First-principles data

Within LC-ωPBE, Mg2Cd2Se2TeS in P1 (remark: doubtful: it includes the strain energy of another functional's geometry) is found to have an energy of mixing from MgCdSeTe and MgCdSeS in the Cc structure of 12.40 meV/atom.

Ba2LaSbO6 in No. 12 was studied in DFT-HSE06, where its calculated band gap equals 5.8 eV.

Within DFT-r2SCAN, MgCd3S3Te in Pmn21 (remark: doubtful) is found to have a hole mass (harmonic mean over directions) of 0.528 m_e.

zinc-blende SiGe in F-43m (+0.5% uniaxial strain along [110]) was studied in MACE-MPA-0 (machine-learned potential), where its volume equals 22 Å³ per atom.

MgSnN2 in No. 156 was studied in DFT-r2SCAN (remark: doubtful: the gap is so narrow that the bands may be crossed or inverted), where its calculated smallest direct gap equals 0.030 eV. As measured, MgSnN2 (alloy, Fm-3m) has a band gap of 2.3 eV.

BeAg2TiS4 in No. 121 (-2% uniaxial strain along [100]) was studied in DFT-PBEsol, where its volume equals 19 Å³ per atom.

Cs2PbF6 in No. 164 (at 6 GPa) was studied in DFT-r2SCAN, where its lattice constant a equals 6.151 Å, its lattice constant c equals 4.683 Å, its density equals 6.353 g/cm³, its mean distance to the nearest neighbour equals 2.247 Å, its shortest distance from F to its first shell of neighbours equals 2.063 Å and its longest distance from F to its first shell of neighbours equals 2.063 Å.

Sc2WN4 in Fddd was studied in DFT-PBEsol, where its energy of formation equals -1.2 eV per atom.

Within r2SCAN+SOC, CsKMg2As2 in No. 99 is found to have a volume of 30 Å³ per atom.

Sr2Ru2NiIrAs4 in No. 21 (-3.6% biaxial strain in the (010) plane, other dimensions held) was studied in DFT-PBEsol, where its density of states within about 0.2 eV of the Fermi level equals 0.479 states/eV per atom, its energy relative to the unstrained cell equals 41.43 meV/atom and its mean in-plane stress, positive in tension equals -10.60 GPa.

La4Ga2Si3Ge3 in No. 5 was studied in DFT-PBEsol, where its density of states within about 0.4 eV of the Fermi level equals 0.430 states/eV per atom, its highest zone-centre vibration of the computed cell equals 413.1 cm⁻¹ and its energy of mixing from La2GaSi3 and La2GaGe3 in the Imm2 structure equals 3.764 meV/atom.

Ti3Mo2Pt in No. 123 (at 4 GPa) was studied in PET-OMat-S (machine-learned potential) (remark: without LO-TO splitting), where its top optical phonon equals 284 cm⁻¹.